DFT results

With r2SCAN meta-GGA, we obtain for K2NbCl6 in P4/mnc a largest atomic moment of 0.63 μB, a magnetisation of 0.05 T and a lead of parallel spins over the best other order of 0.0 meV per magnetic atom. Calculations on orthorhombic NaLiAuBi in Pmmn with r²SCAN+rVV10 yield a volume of 23 Å³ per atom. Calculations on tetragonal Ti$_{2}$Os$_{2}$Be in I4/mmm with r²SCAN+rVV10 yield a formation energy of -0.3 eV per atom. Calculations on orthorhombic thulium borate in Ama2 with PBE0 (remark: 4f levels left out) yield a band gap by PBE0 of 7.16 eV. Calculations on V2MoB6 in R-3m with DFT (PBE) yield a magnetic moment of 0.0 μB per atom. Calculations on LiSrSbF6 in Pmn21 with r²SCAN+rVV10 yield a volume of 14 Å³ per atom. Calculations on tetragonal thallium monotelluride in I4/mcm with r²SCAN+rVV10 yield a density of 8.38 g/cm³, an energy above competing phases of 14 meV/atom, a cohesive energy of 2.69 eV/atom and a states at Fermi level of 0.05 per eV per atom. When TlTe (tetragonal, I4/mcm) is measured, the density is 8.42 g/cm³. With a fit to the RPA's screening (on r²SCAN's bands), we obtain for cubic HgXe in Pm-3m an inverse range of the screening of 1.12 Å⁻¹. Calculations on BaHgGeS4 in Ama2 with HSE06 hybrid DFT yield a computed least direct gap of 2.99 eV. Calculations on trigonal NaMg$_{3}$InTe$_{5}$ in P3m1 with r²SCAN+rVV10 yield a formation energy of -0.9 eV per atom. With HSE06 hybrid DFT, we obtain for rhombohedral calcium titanate in R-3 a computed least direct gap of 5.43 eV. When CaTiO3 (orthorhombic perovskite, Pnma) is measured, the smallest direct gap is 3.5 eV (Gamma-Gamma, approximate). With r²SCAN+rVV10, we obtain for PbCl2-type stannous chloride a volume of 26 Å³ per atom. Experimentally, SnCl2 (Pnma) has a volume of 26.49 Å³/atom (diffraction).